Within r²SCAN0, K3ScB2O6 (P-3m1) is found to have a formation energy of -2.7 eV/atom. Sc5Si2Sb2 (Cmce) was studied in r2SCAN meta-GGA, where its formation energy equals -1.0 eV/atom. ZnLa6Si2 (P-62m) was studied in revTPSS, where its formation energy equals -0.4 eV/atom. κ-CoW4Hf9 was studied in r2SCAN meta-GGA, where its formation energy equals -0.1 eV/atom. CdAgCs2 (R3m) was studied in vdW-DF3-opt2, where its formation energy equals 0.0 eV/atom. Within r2SCAN meta-GGA, K2Mg5Sn3 (I4/mmm) is found to have a formation energy of -0.3 eV/atom. Within r2SCAN meta-GGA, GaZn3Y4 (Pmm2) is found to have a formation energy of -0.5 eV/atom. CsGa3Se2O6F6 (P63mc) was studied in r²SCAN+rVV10, where its formation energy equals -2.2 eV/atom. CdLuCsTe3 (Cmcm) was studied in r2SCAN meta-GGA, where its formation energy equals -1.2 eV/atom. VMnLiF6 (P42nm) was studied in HSE06 hybrid DFT, where its formation energy equals -3.2 eV/atom. Within r2SCAN meta-GGA, In2AgDy (I4/mmm) is found to have a formation energy of -0.5 eV/atom. Within r²SCAN+rVV10, Ga4Ho3 (Immm) is found to have a formation energy of -0.8 eV/atom. Within vdW-DF-cx, Tl6TeS2 (P31m) is found to have a formation energy of -0.3 eV/atom. Within r2SCAN meta-GGA, Zn2GaO2N (Cmc21) is found to have a formation energy of -1.3 eV/atom. calcite-type aluminium orthoborate was studied in r2SCAN meta-GGA, where its formation energy equals -3.0 eV/atom. Lu2Si2O7 (C2/m) was studied in HSE06 hybrid DFT, where its formation energy equals -3.3 eV/atom. DyAlGe (Cmcm) was studied in r2SCAN meta-GGA, where its formation energy equals -0.7 eV/atom. Within r2SCAN meta-GGA, ordered Mg0.5Zn0.5Te0.5Se0.5 (R3m) is found to have a formation energy of -1.0 eV/atom. GaNaSi2O6 clinopyroxene was studied in HSE06 hybrid DFT, where its formation energy equals -2.6 eV/atom. In2Pd8Sb (P4/mmm) was studied in r2SCAN meta-GGA, where its formation energy equals -0.5 eV/atom. Within r2SCAN meta-GGA, MgCu4In (F-43m) is found to have a formation energy of -0.1 eV/atom. Y2Zn17 (R-3m) was studied in DFT (PBEsol), where its formation energy equals -0.3 eV/atom. Experimentally, Y2Zn17 (R-3m) has a formation enthalpy of -533 kJ/mol, or -0.291 eV/atom (298 K, Zn vapour pressure). Within r²SCAN+rVV10, RaTe3O8 (P42/m) is found to have a formation energy of -1.6 eV/atom. Within r2SCAN meta-GGA, Cu3CsS3 (Pm-3n) is found to have a formation energy of -0.6 eV/atom. Within r2SCAN meta-GGA, Zn3Pt4Hf (Pmma) is found to have a formation energy of -0.8 eV/atom. Within r2SCAN meta-GGA, Ge5Te6 (C2/m) is found to have a formation energy of 0.0 eV/atom. Within r²SCAN+rVV10, RhAgS2 (P21/m) is found to have a formation energy of -0.5 eV/atom. silver(I) cyanide (R3m) was studied in HSE06+D3, where its formation energy equals 0.6 eV/atom. Measurements on AgCN (R3m) find a formation enthalpy of 0.5044 eV/atom (298 K, tabulated standard enthalpy). Within HSE06 hybrid DFT, RbInW2O8 (P-3m1) is found to have a formation energy of -2.1 eV/atom. Within r2SCAN meta-GGA, MgGa2SnN4 (I-42m) is found to have a formation energy of -0.5 eV/atom. Ga5As3Se3 (Cm) was studied in r²SCAN+rVV10, where its formation energy equals -0.5 eV/atom. Within r²SCAN+rVV10, Be2MgSe3 (Cc) is found to have a formation energy of -1.1 eV/atom.